DFT results

With DFT-PBEsol, we obtain for ThAl3 (P6_3/mmc, hexagonal) a formation energy of -0.4 eV/atom. When ThAl3 (P63/mmc) is measured, the formation enthalpy is -26.7 kcal/mol (298 K). Calculations on LiMgAlSe3 (Cm) with DFT-r2SCAN yield a formation energy of -1.3 eV/atom. Calculations on Ba2Cu2HfS5 (C2/m, monoclinic) with r2SCAN+rVV10 yield a formation energy of -1.7 eV/atom. With DFT-r2SCAN, we obtain for HfVAs (Pnma, orthorhombic) a formation energy of -0.9 eV/atom. With DFT-r2SCAN, we obtain for BaGa3Sn (I4mm, tetragonal) a formation energy of -0.5 eV/atom. With DFT-r2SCAN, we obtain for IrSbS (Pca2_1, orthorhombic) a formation energy of -0.6 eV/atom. Calculations on Cs3Ca2F7 (I4/mmm, tetragonal) with r2SCAN+rVV10 yield a formation energy of -3.6 eV/atom. With DFT-r2SCAN, we obtain for Mg8ZnN6 (P-1, triclinic) a formation energy of -0.8 eV/atom. With r2SCAN+D4, we obtain for LaBiOSe2 (P4/nmm, tetragonal) a formation energy of -1.9 eV/atom. Calculations on Mg3(AsO4)2 (R-3m, rhombohedral) with DFT-r2SCAN yield a formation energy of -2.2 eV/atom. In experiments on Mg3(AsO4)2 (phase not stated), the formation enthalpy is -3091.3 kJ/mol (298 K). With r2SCAN+U, we obtain for Sr3MoO6 (R-3, rhombohedral) a formation energy of -2.8 eV/atom. With DFT-r2SCAN, we obtain for BaMg2F6 (Pnma) a formation energy of -3.9 eV/atom. With optB86b-vdW, we obtain for Pb2Bi2Po2S3 (P-3m1, trigonal) a formation energy of -0.4 eV/atom. Calculations on ZrNi2ZnAl4 (I4/mmm, tetragonal) with DFT-r2SCAN yield a formation energy of -0.6 eV/atom. Calculations on V7In (I4/mmm, tetragonal) with DFT-PBEsol yield a formation energy of 0.1 eV/atom. With DFT-r2SCAN, we obtain for Sr3Ag3Cd2 (Cmcm, orthorhombic) a formation energy of -0.3 eV/atom. With r2SCAN+rVV10, we obtain for In7VSe20 (P1) a formation energy of -0.5 eV/atom. Calculations on CsAgS3 (C2/c, monoclinic) with r2SCAN+rVV10 yield a formation energy of -0.6 eV/atom. With DFT-r2SCAN, we obtain for Y11Al20VO48 (F222, orthorhombic) a formation energy of -3.5 eV/atom. With r2SCANh, we obtain for Ag2SiO3 (P2_12_12_1, orthorhombic) a formation energy of -1.6 eV/atom. With DFT-r2SCAN, we obtain for BaAl2Te4 (P4/nbm, tetragonal) a formation energy of -1.1 eV/atom. With DFT-r2SCAN, we obtain for HfZr2N4 (Pnma, orthorhombic) a formation energy of -1.8 eV/atom. With DFT-r2SCAN, we obtain for Cs2Mo3O10 (C2/c, monoclinic) a formation energy of -2.2 eV/atom. In experiments on it, the formation enthalpy is -3077 kJ/mol (monoclinic, powder, 298.15 K, solution calorimetry). With DFT-r2SCAN, we obtain for Zr7SnO16 (P1, triclinic) a formation energy of -3.5 eV/atom. With r2SCAN+rVV10, we obtain for CaCr2F12 (R-3, rhombohedral) a formation energy of -2.8 eV/atom. Calculations on Th3Sn2N2 (C2/m, monoclinic) with r2SCAN+rVV10 yield a formation energy of -1.4 eV/atom. Calculations on SrV2O5 (Pmmn, orthorhombic) with DFT-HSE06 yield a formation energy of -2.9 eV/atom. With DFT-r2SCAN, we obtain for CuInSeS (I212121) a formation energy of -0.6 eV/atom. Calculations on Gd3Ta12SbO36 (Cm, monoclinic) with DFT-r2SCAN yield a formation energy of -3.2 eV/atom. Calculations on CrAl3 (I4/mmm) (no spin) with DFT-r2SCAN yield a formation energy of 0.0 eV/atom. In experiments on CrAl3 (phase not stated), the formation enthalpy is -12 kcal/mol (298 K). With r2SCAN+rVV10, we obtain for Zn2P2Se6 (C2/m, monoclinic) a formation energy of -0.4 eV/atom. Calculations on Rb8Li8Mg7VO16 (P1, triclinic) with DFT-r2SCAN yield a formation energy of -2.1 eV/atom.